crystal & symmetry & case & functional & remark & result & measured \\
\hline
hexagonal Ga1 In1 Se1 Te1 & P-6m2, #187 & pressurized to 1 GPa & PBE+D3(BJ) & - & lowest zone-center optical phonon frequency (negative if imaginary) 22.37 1/cm & - \\
tetragonal O2 Sn1 Zn1 & P4mm, #99 & - & LDA & - & lowest zone-center optical phonon frequency (negative if imaginary) 153.9 1/cm & - \\
ordered Zn0.5Hg0.5Br2 & - & two-dimensional (2D) nanosheet, strained +1.2% along both in-plane axes & GGA-PBE & - & lowest zone-center optical phonon frequency (negative if imaginary) -137.2 1/cm & - \\
Sc2BN3 & P-3m1 & - & SevenNet-l3i5 (machine-learned potential) & - & lowest zone-center optical phonon frequency (negative if imaginary) -835.7 1/cm & - \\
MnFeNi & P3m1 & - & SevenNet-0 (machine-learned potential) & - & lowest zone-center optical phonon frequency (negative if imaginary) 127.8 1/cm & - \\
orthorhombic CaCl2 & Pnnm, #58 & under biaxial strain of -2.4% in the (010) plane & GGA-PBE & - & lowest zone-center optical phonon frequency (negative if imaginary) 41.68 1/cm; mean clamped-ion dielectric constant 2.777; mean long-wavelength refractive index 1.667 & unstrained CaCl2 (Pnnm): refractive index = 1.52 (at 589 nm, 298 K) \\
trigonal Mg1 Pb2 S3 & P-3m1, #164 & - & PET-MAD-S 1.6 (machine-learned potential) & - & lowest zone-center optical phonon frequency (negative if imaginary) 31.42 1/cm & - \\
γ-InSe & R3m, #160 & - & PBE+D3(BJ) & - & lowest zone-center optical phonon frequency (negative if imaginary) 38.55 1/cm & - \\
rhombohedral As1 Ga4 P2 Sb1 & R3m, #160 & - & r2SCAN+SOC & - & lowest zone-center optical phonon frequency (negative if imaginary) 45.70 1/cm & - \\
cubic Cl2 Mg1 & Fm-3m, #225 & - & PBE+D3(BJ) & - & lowest zone-center optical phonon frequency (negative if imaginary) 115.3 1/cm; mean clamped-ion dielectric constant 3.332; mean long-wavelength refractive index 1.825; birefringence (n_e − n_o) 0.000 & Cl2 Mg1 (chloromagnesite): refractive index = 1.675 (at 589 nm, anisotropic crystal) \\
monoclinic In1 N4 Sc2 Y1 & P2/m, #10 & +1.5% shear, axes [100] and [010] & GGA-PBEsol & - & lowest zone-center optical phonon frequency (negative if imaginary) 113.7 1/cm & - \\
cubic ordered In0.75Ga0.25Sb & P-43m, #215 & - & PET-OMat-S (machine-learned potential) & - & lowest zone-center optical phonon frequency (negative if imaginary) 31.91 1/cm & - \\
PbSnPF & Amm2 & - & PET-MAD-S 1.6 (machine-learned potential) & doubtful: it relaxed to a cell whose proportions differ from the given one's by over 8% & lowest zone-center optical phonon frequency (negative if imaginary) -145.9 1/cm & - \\
trigonal Au1 Pd1 Sn2 & P-31m, #162 & - & GGA-PBE & - & lowest zone-center optical phonon frequency (negative if imaginary) 26.12 1/cm & - \\
tetragonal Cl1 Cs1 I1 Rb1 & P4mm, #99 & - & optB88-vdW & - & lowest zone-center optical phonon frequency (negative if imaginary) 16.76 1/cm & - \\
rocksalt MgS & - & under biaxial strain of -1.5% in the (001) plane & GGA-PBE & - & lowest zone-center optical phonon frequency (negative if imaginary) 199.0 1/cm; mean clamped-ion dielectric constant 5.371; mean long-wavelength refractive index 2.318; birefringence (n_e − n_o) 0.013 & unstrained MgS (B1, Fm-3m): refractive index = 2.271 (at 589 nm); unstrained MgS (rock salt, Fm-3m): electronic permittivity = 5.1 \\
trigonal Cr1 Mo1 N2 & P-3m1, #164 & - & PET-OMat-S (machine-learned potential) & - & lowest zone-center optical phonon frequency (negative if imaginary) -43.99 1/cm & - \\
orthorhombic C1 Si1 & Amm2, #38 & +3% (001) biaxial strain, out-of-plane dimension fixed & non-SCC DFTB (tight binding) & - & lowest zone-center optical phonon frequency (negative if imaginary) 198.4 1/cm & - \\
cubic Al1 Mn1 Pd2 & Fm-3m, #225 & at the lattice parameters of MnCu2Al & PET-OMat-S (machine-learned potential) & - & lowest zone-center optical phonon frequency (negative if imaginary) 161.1 1/cm & - \\
tetragonal GeO2 & - & pressurized to 5 GPa & r2SCAN+D3(BJ)-ATM & - & lowest zone-center optical phonon frequency (negative if imaginary) 155.8 1/cm; mean clamped-ion dielectric constant 3.929; mean long-wavelength refractive index 1.982 & GeO2 (P42/mnm) at ambient pressure: electronic permittivity = 4.1 (in the basal plane); GeO2 (tetragonal, rutile, P42/mnm) at ambient pressure: refractive index = 2.05 \\
trigonal F1 Li2 & P-3m1, #164 & at the lattice parameters of Ag2F & PET-OMat-S (machine-learned potential) & - & lowest zone-center optical phonon frequency (negative if imaginary) 83.02 1/cm & - \\
orthorhombic Cd1 S1 Se1 Zn1 & Pmm2, #25 & - & GGA-PBE & - & lowest zone-center optical phonon frequency (negative if imaginary) 60.22 1/cm & - \\
CuAu-ordered CuInSe2 & - & +2% (001) biaxial strain, out-of-plane dimension fixed & GGA-PBEsol & - & lowest zone-center optical phonon frequency (negative if imaginary) 55.03 1/cm & - \\
SnSi3O8 & P3m1 & - & rigid-ion Morse (force field) & - & lowest zone-center optical phonon frequency (negative if imaginary) -169.2 1/cm & - \\